First-principles data

| formula | space group | system | theory | remark | result | measured |
|---|---|---|---|---|---|---|
| MnCoPtGa | F-43m | (110) surface, 6.3 Å film | LDA | - | net spin moment 1.1 Bohr magnetons per atom | - |
| SrMoGeO5 | C2/c | Va_O[0] (site 1 of 3), simulation box of 32 atoms | r2SCAN | doubtful | total magnetic moment per cell 10 Bohr magnetons | - |
| Co2Fe | I4/mcm | - | PBEsol | - | net spin moment 1.6 Bohr magnetons per atom | - |
| AgZnGaTe3 | Cm | (010) slab, t_film = 8.7 Å | r2SCAN | - | CBM depth below vacuum 3.7 eV | - |
| Ta2Ni5 | Ibam | - | PBEsol | - | formation energy from the elements -0.3 eV/atom | - |
| CaThI6 | C2/m | - | rVV10 | - | incompressibility 17 GPa | - |
| InSnI3 | C2/m | (001) slab, t_film = 11.6 Å | HISS+SOC | - | ionisation energy 5.9 eV | - |
| indium sulfide | Imm2 | (100) slab, t_film = 11.8 Å | r2SCAN | - | surface energy 0.4 J/m^2 | - |
| BaMn2As2O | P4/mmm | neutral H interstitial, 24-atom cell, from the pure elements | r2SCAN | doubtful: it includes the strain energy of another functional's geometry | formation energy E_f 1.1 eV | - |
| Mg2Ir5ZnB2 | P4/mbm | Cu_Ir (14-fold site), substituted fraction x = 1/20 | HSE06 | - | DOS near E_F (about ±0.4 eV) 0.221 states/eV per atom | - |
| ScIn2GaN4 | Cm | Mg substituting for Sc, 1 in 4 | r2SCAN | - | length of lattice vector a 10.57 Å; lattice parameter b 3.195 Å; length of lattice vector c 5.523 Å; average of the 6 shortest interatomic distances from the doping site 2.289 Å; per-atom volume change ΔV/V_0 -0.572 % | - |
| Ta12V | R-3m | - | r2SCAN | - | DOS near E_F (about ±0.4 eV) 0.840 states/eV per atom | - |
| TiNiCuZn | F-43m | - | MVS | - | DOS near E_F (about ±0.4 eV) 0.693 states/eV per atom | - |
| rhombohedral lithium niobate | R3c | Ca_Nb, substituted fraction x = 1/8 | r²SCAN+SOC | - | total magnetic moment per cell 3 Bohr magnetons; largest atomic spin magnetic moment 0.680 Bohr magnetons; magnitude of the largest atomic orbital magnetic moment 0.002 Bohr magnetons | - |
| KZn2BO3Br2 | R32 | - | HSE06 | - | length of lattice vector a 4.976 Å; length of lattice vector c 28.75 Å | a = 4.962, c = 28.199 Å (293 K, X-ray diffraction) |
| InMnI3 | C2/m | - | HSE06 | not the ground state | net spin moment 1.0 Bohr magnetons per atom | - |
| AgOF | C2/m | (010) slab, t_film = 9.6 Å | HISS | doubtful: the cells may be in different spin or electronic states, so their differences needn't come from the stated change | calculated lowest direct bandgap 1.346 eV | - |
| FeSnPb2O6 | R3 | - | HSE03 | doubtful: the run may have ended in a false, metastable or unconverged electronic or spin state | calculated band-gap energy 0.0 eV | - |
| Hf3TaMn4 | P4/mmm | (110) surface, 4.4 Å film | PBEsol | - | mean nearest-neighbour distance 2.498 Å; film thickness (nucleus to nucleus) 2.385 Å; minimum nearest-neighbour distance 2.417 Å | - |
| In5AsSb4 | Cm | Va_Sb[0] (site 1 of 4), simulation box of 30 atoms | PBEsol | - | calculated E_LUMO − E_HOMO 0.000 eV | - |
| NbRhPtPd | I-4m2 | neutral Rh vacancy, 32-atom cell, from the pure elements | HSE06 | doubtful: it includes the strain energy of another functional's geometry | formation energy E_f 2.4 eV | - |
| TaMoSe4 | Cm | sheet, 1 layer | r²SCAN+D3(BJ) | - | calculated lowest direct bandgap 0.320 eV | - |
| MnTiVSe4 | P1 | Ru_Ti, substituted fraction x = 1/4 | r²SCAN+rVV10 | - | total magnetic moment per cell 0.000 Bohr magnetons; largest atomic spin magnetic moment 4.393 Bohr magnetons | - |
| magnesium orthogermanate | Pbam | (110) slab, t_film = 8.9 Å | r2SCAN | - | surface energy 1.9 J/m^2 | - |
| Sc3InGaN5 | Imm2 | - | PBEsol | - | hole effective mass (harmonic mean over directions) 0.510 m0 | - |
| Zr5GaCd2 | I4/mcm | - | PBEsol | - | calculated band-gap energy 0.0 eV | - |
| Na2SiTeO6 | R3 | Ta_Te, substituted fraction x = 1/4 | DD-r²SCANH | - | calculated largest energy gap near the Fermi level 4.917 eV; calculated E_LUMO − E_HOMO 2.122 eV; total magnetic moment per cell 1 Bohr magnetons; largest atomic spin magnetic moment 0.173 Bohr magnetons | - |
| MnNi3 | R-3m | (0001) slab, t_film = 4.0 Å | PBEsol | - | net spin moment 1.4 Bohr magnetons per atom | - |
| Zr4Ti2BSb2 | Amm2 | - | PET-OMat-S (machine-learned potential) | - | isotropic shear modulus μ (Hill approximation) 69.30 GPa; Young's modulus E in the Hill approximation 173.7 GPa; ω_max(Γ) of the simulation cell 451.0 cm-1; ΔH_mix relative to Ti6BSb2 (P-62m) and Zr6BSb2 (P-62m) -26.53 meV/atom; ν_H 0.253; polycrystalline longitudinal sound velocity 5.560 km/s | - |
| CsH | P63/mmc | (10-10) surface, 14.9 Å film | PBEsol | - | surface energy 0.2 J/m^2 | - |
| PtPd2Ni5Si4 | Pm | Ga_Si (next to 5 Ni, 2 Pd and 2 Pt), substituted fraction x = 1/8 | r2SCAN | - | length of lattice vector a 5.675 Å; lattice parameter b 3.666 Å; length of lattice vector c 7.085 Å; average of the 9 shortest interatomic distances from the doping site 2.507 Å; per-atom volume change ΔV/V_0 0.223 % | - |
| LuWO4Cl | P-1 | - | HSE06 | - | calculated largest energy gap near the Fermi level 4.706 eV; calculated E_LUMO − E_HOMO 4.706 eV | - |